Computed values

When PtSbTe (Pmn2$_1$) is calculated with DFT-r2SCAN, the density of states within about 0.2 eV of the Fermi level is 0.505 states/eV per atom, the Drude plasma energy (mean over directions) is 4.428 eV and the resistivity times mean free path, ρλ (mean over directions) is 16.12 10⁻¹⁶ Ω m².
We ran DFT-HSE06 on TaLaO$_4$ (C2/m) (on the lattice of LuTaO4) and found that its calculated smallest direct gap is 5.591 eV.
When AlCa$_2$Ba (P4/mmm) is calculated with DFT-HSE06, the elastic constant C13 is 13.26 GPa, the elastic constant C33 is 32.49 GPa, the elastic constant C44 is 13.02 GPa, the Poisson's ratio (Hill average) is 0.213, the longitudinal speed of sound in a polycrystal is 3.628 km/s and the transverse speed of sound in a polycrystal is 2.190 km/s.
When Al$_2$PdIr$_2$FeTi$_2$ (P$\bar{4}$m2) (-1% biaxial strain in the (001) plane) is calculated with DFT-PBEsol, the density of states within about 0.2 eV of the Fermi level is 0.461 states/eV per atom, the spin polarisation near the Fermi level is 13.08 %, the largest spin moment on one atom is 0.653 μB, the energy relative to the unstrained cell is 1.222 meV/atom and the mean in-plane stress, positive in tension is -1.277 GPa.
We ran HISS on Sn$_5$In$_3$Ag$_2$Au$_2$ (Fmm2) and found that its calculated band gap is 0.0 eV.
We ran DFT-PBEsol on GeSb (Fm$\bar{3}$m) and found that its resistivity at 300 K is 9 μΩ cm.
We ran PET-OMAD-S (machine-learned potential) on IrGe (P2$_1$3) and found that its volume is 14 Å³/atom. Experiment gives IrGe (Pnma) a volume of 15.37 Å³/atom (diffraction).
When NbGaO$_4$ (I$\bar{4}$) is calculated with DFT-HSE06, the calculated smallest direct gap is 6.570 eV.